Computed values

crystal	symmetry	case	method	remark	result	lab value
SrAg2ZrS4	Cmm2	-	DFT (PBE)	doubtful	static dielectric constant 15	-
Li₃Fe₂SnO₆	P1̄, No. 2	-	PBE+U	-	lattice constant a 3.079 Å; cell length b 6.130 Å; unit-cell edge length c 6.729 Å	-
zinc-blende aluminium arsenide	-	at 1 GPa	B3PW91	-	calculated E_g^dir 3.409 eV	AlAs (F-43m) at ambient pressure: smallest direct gap = 3.02 eV (at room temperature)
HfZrN2	P4/mmm	-	DFT (PBE)	-	crystallographic density D_x 10.37 g/cm3; mean nearest-neighbour distance 2.283 Å; lattice constant a 3.231 Å; unit-cell edge length c 4.566 Å; mean Zr-site bond distance (CN = 6) 2.284 Å	-
Ca2AsCl	P3m1	-	DFT (PBEsol)	-	atomic volume 29 Å³ per atom	-
rock-salt zirconium monosulfide	-	-	DFT (PBE)	-	E_form -1.4 eV/atom	-
YTaO4	P-4m2	at 4 GPa	PBE0@PBE	-	calculated E_g 5.1 eV	YTaO4 (phase not stated) at ambient pressure: optical gap = 5.2 eV (luminescence excitation spectrum)
InScN₂	P3m1, No. 156	-	SevenNet-l3i5 (machine-learned potential)	-	shear modulus (VRH average) 38.51 GPa; Young's modulus (Voigt–Reuss–Hill average) 103.3 GPa; elastic constant C11 195.2 GPa; elastic constant C12 121.7 GPa; elastic constant C13 93.37 GPa; elastic constant C33 93.63 GPa	-
EuTlSSe	R3m, No. 160	-	DFT (PBE)	-	Fermi-surface average of v_F 1.702 10⁵ m/s; maximum atom-resolved spin moment 6.281 μ_B	-
SrGeSe₃	R32, No. 155	-	DFT (PBE)	-	E_form -0.7 eV/atom	-
BaZn₂Si₂	Imm2, No. 44	-	DFT (PBE)	-	E_form -0.2 eV/atom	-
Hf₃GeSi₂N₈	Pm, No. 6	-	HSE06@PBE	-	calculated E_g 3.3 eV	-
fcc elemental lead	-	-	PET-OMat-S (machine-learned potential)	-	atomic volume 33 Å³ per atom	volume = 30.32 Å³/atom (diffraction)
Zr₂Ti₃N₅	R3̄m, No. 166	ε_[11̄00] = +2%, uniaxial	PET-OMat-S (machine-learned potential)	-	strain energy per atom 4.166 meV/atom; stress along the uniaxial loading direction (positive for tension) 6.280 GPa	-
Fe₆Co₅Ni	Cmmm, No. 65	under biaxial strain of +1% in the (001) plane	DFT-LDA	-	magnetization M 2.1 Bohr magnetons per atom	-
LaGaAs	I4̄m2, No. 119	-	PET-OMat-S (machine-learned potential)	-	lowest zone-centre optic mode frequency (negative when imaginary) -39.95 1/cm	-